DFT results

CaLa₂Zn (No. 123), +1.6% biaxial strain in the (100) plane by GGA-PBEsol (remark: without LO-TO splitting) → ω_max(Γ) 138 1/cm
Ru₂WZn (No. 225), at 5 GPa by vdW-DF3-opt1 (remark: without LO-TO splitting) → ω_max(Γ) 251 1/cm
ordered TiTa₂.₅Nb₀.₅ (No. 139) by GGA-PBEsol (remark: without LO-TO splitting) → ω_max(Γ) 222 1/cm
PdNi5 (Cmmm) by EAM (force field) (remark: without LO-TO splitting) → ω_max(Γ) 293 1/cm
NaCuHgSnS4 (I-4), on the lattice of AgCuHgSnS4 by r²SCAN (remark: without LO-TO splitting) → ω_max(Γ) 352 1/cm
Mg4LaY (F-43m), -3% biaxial strain in the (110) plane by HSE (remark: without LO-TO splitting) → ω_max(Γ) 332 1/cm
Al4AsS3 (I4/mmm), +3.6% uniaxial strain along [001], other dimensions held by CHGNet 0.3.0 (machine-learned potential) (remark: without LO-TO splitting) → ω_max(Γ) 236 1/cm
C15 LaMg2 (Fd-3m) by r²SCAN (remark: without LO-TO splitting) → ω_max(Γ) 295 1/cm
AgSbSn₂ (No. 160) by PET-OMAD-S (machine-learned potential) (remark: without LO-TO splitting) → ω_max(Γ) 136 1/cm
smithsonite (zinc carbonate), -1% biaxial strain in the (11-20) plane by GGA-PBEsol (remark: without LO-TO splitting) → ω_max(Γ) 1409 1/cm [measured: unstrained ZnCO3 (R-3c): highest zone-centre phonon 1408 cm⁻¹ (powder, Raman)]
CuI₂K (No. 122) by GGA-PBEsol (remark: doubtful: it relaxed to a cell whose proportions differ from the given one's by over 8%; without LO-TO splitting) → ω_max(Γ) 163 1/cm
Au₃SrZn₂ (No. 191) by SevenNet-0 (machine-learned potential) (remark: without LO-TO splitting) → ω_max(Γ) 181 1/cm